Computed values

| Compound | Space group | Case | experiment | Theory | Theoretical energy gap [eV] |
|---|---|---|---|---|---|
| C16H48Ge4Al2P2 | P-1 | - | - | HSE06+D3 | 5.0 |
| Sr2CoZnO2S2 | P3m1 | - | - | B3PW91 | 3.1 |
| LaNbB4 | P6/mmm | - | - | HSE03 | 0.0 |
| Y2MnZrS6 | R3 | +0.8% biaxial strain in the (10-10) plane | - | DFT-PBEsol | 0.8 |
| FeCl4 | I-42m | - | - | DFT-r2SCAN | 0.0 |
| SiAs | R3m | on the lattice of SiP | unstrained SiAs (C2/m): band gap = 1.45 eV (powder, diffuse reflectance) | r2SCAN+D3(BJ) | 0.4 |
| MoWSi4 | P4/nmm | - | - | DFT-HSE06 | 0.0 |
| Ti3Ru2Cu | P4/mmm | - | - | MVS | 0.0 |
| In3AlSbP2As | Ima2 | -1% biaxial strain in the (001) plane | - | DFT-HSE06 | 0.7 |
| C20F18N4 | P-1 | - | - | rVV10 | 1.8 |
| Hf2GaN | R-3m | -1.5% uniaxial strain along [11-20], other dimensions held | - | optB88-vdW | 0.0 |
| V5CuC2 | Immm | - | - | DFT-PBEsol | 0.0 |